We ran r²SCAN+D3(BJ) on NbSnS3Se [Cm] and found that its volume per atom is 23.1 Å3/atom. We ran r²SCAN+D3(BJ) on a two-dimensional structure of SnSSe [P21/m] (number of layers: 1) and found that its average nearest-neighbor distance ⟨dNN⟩ is 2.614 Å, its vertical distance between the top and bottom atoms is 3.202 Å, its a-axis lattice constant is 3.742 Å and its lattice constant b is 6.466 Å. We ran r²SCAN on vacancy-ordered double perovskite Rb2WCl6 and found that its a-axis lattice constant is 9.952 Å. As measured, Rb2WCl6 (Fm-3m) has a = 10.02 Å (synchrotron powder X-ray diffraction). We ran LDA on Zn2SiGeP4 [I-4] and found that its directionally averaged hole effective mass (harmonic mean) is 0.268 m_e, its shear modulus (VRH average) is 57.24 GPa, its isotropic Young's modulus in the Voigt–Reuss–Hill (VRH) scheme is 142.5 GPa, its ω_max(Γ) of the simulation cell is 476.7 cm⁻¹, its ΔE_mix vs. I-42d ZnGeP2 and I-42d ZnSiP2 is 0.032 meV atom⁻¹ and its νH is 0.245. When Nb6SnPb [Pm-3] is calculated with GGA-PBEsol, the volume per atom is 18.4 Å3/atom. When a sheet of HfSSe [P3m1] (1 layer) is calculated with GGA-PBE (remark: doubtful: it includes the strain energy of another functional's geometry), the E_f is -1.49 eV per atom. We ran HSE06 on a neutral O vacancy (site 5 of 6) in Mg5ZnO6 [Cm] (36-atom cell) and found that its calculated largest energy gap near the Fermi level is 2.456 eV and its calculated gap between the highest occupied and lowest unoccupied levels is 2.456 eV. When Ge2NPO [Cc] is calculated with GGA-PBE, the electron effective mass m* is 0.27 m_e. We ran PBE+D3(BJ) on a hcp Zn(0001) slab (slab thickness = 7.4 Å) and found that its surface energy σ is 0.81 J/m^2. In experiments on the (0001) surface of Zn (P63/mmc), the surface energy is 0.575 J/m² (hcp, single crystal, (0001) face, cleavage). We ran rVV10 on a WGe2(0 0 1) slab [I4/mmm] (slab thickness = 8.3 Å) and found that its WF is 4.71 eV. We ran MEAM (force field) on NiCu5 [C2/m] and found that its volume per atom is 11.6 Å3/atom. We ran LDA on the (100) surface of ZrO2 [P42/nmc] (3.6 Å film) and found that its conduction band minimum below the vacuum level is 2.78 eV. When ZrO2 (phase not stated) is measured, the electron affinity is 2.4 eV. We ran HSE06 on B_C in Na2PdC2 [P-3m1] (-1.2% biaxial strain in the (0001) plane (indexed on the ordered cell), 8.33% B doping) (remark: doubtful) and found that its calculated largest energy gap near the Fermi level is 0.542 eV. In experiments on undoped Na2PdC2 (P-3m1), the smallest direct gap is 2.09 eV (powder, diffuse reflectance). When P_Se (site 7 of 7) in W2Mo2SSe7 [Cm] (1/14 substitution) is calculated with PBE+D3(BJ), the a-axis lattice constant is 25.55 Å, the lattice constant b is 3.265 Å, the c-axis lattice parameter is 5.651 Å, the average distance from the dopant site to its 3 nearest neighbors is 2.400 Å and the volume change per atom is -1.574 %. When a HgZnSeTe(11-20) slab [P3m1] (slab thickness = 8.6 Å) is calculated with PBEsol+D3(BJ), the conduction band minimum below the vacuum level is 4.35 eV. We ran PBE+D3(BJ) on InBiSb6Te12 [Pm] and found that its ΔE_mix vs. R3m BiSb3Te6 and R3m InSb3Te6 is 2.248 meV atom⁻¹. When a FeB(0 0 1) slab [Cmcm] (slab thickness = 10.3 Å) is calculated with GGA-PBE, the surface energy σ is 3.04 J/m^2. When an AuCu(1 0 0) slab [Pmmn] (slab thickness = 5.6 Å) is calculated with GGA-PBEsol, the surface energy σ is 1.45 J/m^2. We ran MS2 on a GaInAsSb(11-20) slab [P3m1] (slab thickness = 4.4 Å) and found that its IP is 5.35 eV. When RbKCl2 [P4/mmm] is calculated with GGA-PBE, the volume per atom is 35.2 Å3/atom. We ran revPBE on a PtNiGeSi(0 1 0) slab [Pmc21] (slab thickness = 18.0 Å) (remark: doubtful: it includes the strain energy of another functional's geometry) and found that its surface energy σ is 1.53 J/m^2. We ran GGA-PBEsol on a neutral Mg vacancy in Mg2MnB6 [C2/m] (27-atom cell) and found that its mean outward NN displacement Δr around the defect is 0.000 Å and its max. displacement of host atoms is 0.110 Å. We ran optB88-vdW on RuNi3 [Pmmn] (remark: doubtful: it includes the strain energy of another functional's geometry) and found that its E_f is 0.13 eV per atom. When β-tin Si [I41/amd] is calculated with r²SCAN, the electronic density of states near the Fermi level (within about 0.2 eV) is 0.332 states/eV per atom and the Fermi-surface average of vF is 13.04 10⁵ m/s. We ran PW91 on Sn_Al in ordered In0.5Al0.5Sb [R3m] (biaxially strained by +0.75% in the (0001) plane ({111} in cubic notation), 25% replaced by tin) and found that its calculated gap between the highest occupied and lowest unoccupied levels is 0.000 eV. When ordered Mo0.5W0.5O3 [P4mm] is calculated with SevenNet-0 (machine-learned potential), the ω_max(Γ) of the simulation cell is 923.6 cm⁻¹. We ran SevenNet-0 (machine-learned potential) on MnCoNi2 [Pmmm] (remark: not the ground state) and found that its volume per atom is 11.1 Å3/atom. We ran GGA-PBEsol on Ti2MoSi6 [C222] and found that its electronic density of states near the Fermi level (within about 0.2 eV) is 0.290 states/eV per atom. When Y_Hf in HfNI [R-3m] (1/8 substitution) is calculated with r²SCAN+rVV10 (remark: doubtful: it includes the strain energy of another functional's geometry), the energy of substitution is 0.46 eV. We ran GGA-PBE on a neutral Si-on-C antisite in Ge4SiC [P3m1] (24-atom cell) and found that its mean outward NN displacement Δr around the defect is 0.345 Å and its max. displacement of host atoms is 0.345 Å. We ran GGA-PBEsol on FePd [R-3m] and found that its electronic density of states near the Fermi level (within about 0.4 eV) is 0.936 states/eV per atom, its DOS spin polarization near EF is -61.16 % and its maximum site-projected spin moment is 2.843 μB. In the lab, FePd (CuAu type, P4/mmm) shows an ordered moment of 2.9 μB (for Fe, ordered state). When Sn2Si3Ge5 [Imm2] is calculated with mBJ, the calculated largest energy gap near the Fermi level is 0.547 eV and the calculated gap between the highest occupied and lowest unoccupied levels is 0.547 eV.